Simulation summary

DFT-HSE06 predicts that TiPI (P3m1, no. 156) has a calculated min. direct gap of 1.412 eV.

r²SCAN+rVV10 gives Ge2In2STe4 (Cm) (remark: doubtful: the gap is so narrow that the bands may be crossed or inverted) a calculated min. direct gap of 0.613 eV.

GW (G₀W₀@PBE) gives GeSi5 (P31m, no. 157) a calculated min. direct gap of 1.319 eV.

HSE06@PBE gives WMoSe2Te2 (P3m1, no. 156) a calculated min. direct gap of 1.219 eV.

GW (G₀W₀@PBE) predicts that rock-salt RbCl (Fm-3m) (+1.5% biaxial strain in the (001) plane) has a calculated min. direct gap of 7.673 eV. When unstrained RbCl (Fm-3m) is measured, the band gap is 8.29 eV.

HSEsol gives Ca2ScNbO6 (P4/mmm) a calculated min. direct gap of 2.614 eV.

HSE06@PBE predicts that Ga4Al2P3As3 (Cm, no. 8) (uniaxial strain ε = +3% along [010]) has a calculated min. direct gap of 1.430 eV.

PBE0@PBE gives Lu2AsPO8 (I-4m2) a calculated min. direct gap of 7.103 eV.

HSE06@PBE gives Cd2HfSnO6 (R3, no. 146) a calculated min. direct gap of 3.200 eV.

GW (G₀W₀@PBE) gives wurtzite gallium(III) nitride (uniaxial strain ε = +2% along [1-100]) a calculated min. direct gap of 2.386 eV. In the lab, unstrained GaN (hexagonal, P63mc) shows a band gap of 3.5 eV (0 K).

DFT-PBEsol predicts that SnGe5Se6 (Pm, no. 6) (remark: doubtful: the gap is so narrow that the bands may be crossed or inverted) has a calculated min. direct gap of 0.083 eV.

PBE+rVV10L predicts that Hf2Sn2S7Se (Cm, no. 8) has a calculated min. direct gap of 0.273 eV.

DFT-HSE06 gives ScGaAlN3 (I4mm, no. 107) a calculated min. direct gap of 1.977 eV.

GW (G₀W₀@PBE) gives cubic perovskite YAlO3 (Pm-3m) a calculated min. direct gap of 5.253 eV.

HSE06@PBE gives ZnCdSSe (Pm, no. 6) a calculated min. direct gap of 1.837 eV. In the lab, Cd0.5Zn0.5S0.5Se0.5 (wurtzite, P63mc) shows a band gap of 2.43 eV (film, 300 K, optical transmission).

HSE06@PBE gives ordered Al1.5Ga0.5S3 (R3, no. 146) a calculated min. direct gap of 3.027 eV.